Calculated properties

Q: What does r²SCAN+rVV10 give for NdP<sub>3</sub>O<sub>9</sub> (neodymium metaphosphate) (space group C222<sub>1</sub>)?
A: The ΔE<sub>f</sub> is -2.8 eV/atom.

Q: What does r²SCAN+rVV10 give for Sn<sub>3</sub>IrF<sub>3</sub> (space group R-3c)?
A: The ΔE<sub>f</sub> is -1.7 eV/atom.

Task: estimate the HSE06 hybrid DFT result for zinc-blende beryllium sulphide (space group F-43m).
Answer: ΔE<sub>f</sub> -1.2 eV/atom
As measured, it has a formation enthalpy of -55.8 kcal/mol (298 K).

Task: estimate the optB86b-vdW result for CsK<sub>8</sub>Br (space group P3m1).
Answer: ΔE<sub>f</sub> -0.3 eV/atom

Task: estimate the r²SCAN+rVV10 result for Ga7AlSb4As4 (space group P-42m).
Answer: ΔE<sub>f</sub> -0.3 eV/atom

Q: What does r²SCAN+rVV10 give for InSb3O6 (space group P21)?
A: The ΔE<sub>f</sub> is -1.5 eV/atom.

Q: What does r2SCAN meta-GGA give for SrNi2Sb4 (space group I4/mmm)?
A: The ΔE<sub>f</sub> is -0.3 eV/atom.

Q: What does r²SCAN+rVV10 give for InGaN2 (space group Pna21)?
A: The ΔE<sub>f</sub> is -0.4 eV/atom.

Q: What does r2SCAN meta-GGA give for GdYN<sub>2</sub> (space group R-3m)?
A: The ΔE<sub>f</sub> is -1.9 eV/atom.

Task: estimate the r2SCAN meta-GGA result for Lu<sub>2</sub>MoO<sub>6</sub> (space group C2/c).
Answer: ΔE<sub>f</sub> -3.2 eV/atom

Task: estimate the r2SCAN meta-GGA result for ZnGa<sub>2</sub>ZrN<sub>4</sub> (space group I-42m).
Answer: ΔE<sub>f</sub> -0.8 eV/atom

Q: What does r2SCAN meta-GGA give for Zr<sub>3</sub>Zn<sub>3</sub>N (space group Fd-3m)?
A: The ΔE<sub>f</sub> is -0.8 eV/atom.

Q: What does HSEsol give for TlMnIBr2 (space group Pnma)?
A: The ΔE<sub>f</sub> is -1.0 eV/atom.

Q: What does r2SCAN meta-GGA give for MgCo2O4 (space group Fd-3m)?
A: The ΔE<sub>f</sub> is -1.8 eV/atom.

Task: estimate the r²SCAN+rVV10 result for (NO)(CO<sub>2</sub>)(BF<sub>4</sub>) (space group P-1).
Answer: ΔE<sub>f</sub> -1.8 eV/atom

Task: estimate the HSE06+D3 result for HfZrS<sub>6</sub> (space group Pm).
Answer: ΔE<sub>f</sub> -1.4 eV/atom

Q: What does r2SCAN meta-GGA give for famatinite (Cu<sub>3</sub>SbS<sub>4</sub>)?
A: The ΔE<sub>f</sub> is -0.3 eV/atom.
In the lab, Cu3SbS4 (I-42m) shows a formation enthalpy of -248 kJ/mol (powder, 298 K, EMF).

Q: What does r²SCAN+U give for BiCoMnO<sub>5</sub> (space group Pbam)?
A: The ΔE<sub>f</sub> is -1.5 eV/atom.

Q: What does r2SCAN meta-GGA give for Hf<sub>3</sub>Nb<sub>5</sub>Cu<sub>3</sub> (space group I4mm)?
A: The ΔE<sub>f</sub> is -0.1 eV/atom.

Q: What does r²SCAN+rVV10 give for Ag<sub>6</sub>Sn<sub>3</sub>Ge<sub>4</sub>Si<sub>3</sub>P<sub>12</sub> (space group R3)?
A: The ΔE<sub>f</sub> is -0.1 eV/atom.

Task: estimate the r²SCAN+rVV10 result for SrCdSi (space group F-43m).
Answer: ΔE<sub>f</sub> -0.3 eV/atom

Q: What does r2SCAN meta-GGA give for BaSiF<sub>6</sub> (barium silicofluoride) (space group R-3)?
A: The ΔE<sub>f</sub> is -3.8 eV/atom.
Experiment gives BaSiF6 (R-3m) a formation enthalpy of -2894 kJ/mol (298 K).

Task: estimate the r²SCAN+rVV10 result for K<sub>4</sub>Sr<sub>28</sub>Sn<sub>11</sub>Bi<sub>28</sub> (space group P222).
Answer: ΔE<sub>f</sub> -0.8 eV/atom

Q: What does r2SCAN meta-GGA give for CoS (cobalt monosulfide) (space group R3m)?
A: The ΔE<sub>f</sub> is -0.4 eV/atom.
In the lab, CoS (P63/mmc) shows a formation enthalpy of -20.2 kcal/mol (298 K).

Q: What does r2SCAN meta-GGA give for Si<sub>2</sub>ON<sub>2</sub> (disilicon dinitride oxide) (space group Pbcn)?
A: The ΔE<sub>f</sub> is -1.8 eV/atom.
Measurements on Si2ON2 (sinoite, Cmc21) find a formation enthalpy of -887.5 kJ/mol (298.15 K).

Q: What does r2SCAN meta-GGA give for KHf<sub>2</sub>Ni<sub>2</sub>BiSb<sub>2</sub> (space group P3m1)?
A: The ΔE<sub>f</sub> is -0.6 eV/atom.

Q: What does HSE06 hybrid DFT give for andalusite-type Al<sub>2</sub>GeO<sub>5</sub>?
A: The ΔE<sub>f</sub> is -2.6 eV/atom.

Q: What does r2SCAN meta-GGA give for MgBe<sub>4</sub>Se<sub>5</sub> (space group I-4)?
A: The ΔE<sub>f</sub> is -1.0 eV/atom.

Task: estimate the r²SCAN+rVV10 result for chalcopyrite InGaSb<sub>2</sub>.
Answer: ΔE<sub>f</sub> -0.2 eV/atom

Task: estimate the r²SCAN+U result for VBO<sub>4</sub> (space group I-4).
Answer: ΔE<sub>f</sub> -2.4 eV/atom

Q: What does r²SCAN+U give for Cu<sub>2</sub>FeAlO<sub>4</sub> (space group P-3m1)?
A: The ΔE<sub>f</sub> is -1.8 eV/atom.

Task: estimate the r2SCAN meta-GGA result for YTiRuO<sub>6</sub> (space group P2<sub>1</sub>/m).
Answer: ΔE<sub>f</sub> -2.6 eV/atom